DFT results

## RbPb2Br5 in I4/mcm
r²SCAN results
electronic permittivity: 4.55

## HfN in P6_3/mmc
r²SCAN results
volume: 12.0 Å³/atom
measured: HfN (Fm-3m): volume = 11.53 Å³/atom (diffraction)

## LiGaN in P-3m1
HSE results
calculated least direct gap: 2.85 eV
density: 4.74 g/cm³
energy above competing phases: 68 meV/atom

## ThSbN in P4/nmm
r²SCAN+rVV10 results
energy of formation: -1.50 eV/atom

## KCdAs in P4/nmm
r²SCAN+rVV10 results
mean mass of the heavier carrier: 0.50 mₑ

## LiYCu2P2 in P-3m1
GGA-PBEsol results
phonon-limited resistivity at 300 K along the best direction: 24.75 μΩ cm
ratio of the highest to the lowest resistivity by direction: 1.20
phonon-limited resistivity at 77 K by Ziman's formula: 3.83 μΩ cm
rise of the phonon-limited resistivity with temperature at 300 K: 0.38 % per K
Drude lifetime of the electrons at 300 K: 33.0 fs
plasma energy in PBEsol: 2.31 eV

## Ge7Sb2Se10 in Cm
r²SCAN+rVV10 results
calculated excess of a free layer's least direct gap over its band gap: 0.00 eV
depth of a free layer's highest filled level below the vacuum's: 5.05 eV
step in the vacuum level across a free layer: 0.30 eV
calculated excess of a free layer's band gap over the crystal's: 0.08 eV
net moment of a free layer: 0 μB per nm²

## Cd6In5 in P4/mmm
GGA-PBEsol results
logarithmic mean energy of the phonons that couple: 4.8 meV
London penetration depth without defects: 37 nm
coherence length without defects: 406 nm
spread of the superconducting gap over the Fermi surface: 21 %
product of λ and the phonons' mean square energy: 45 meV²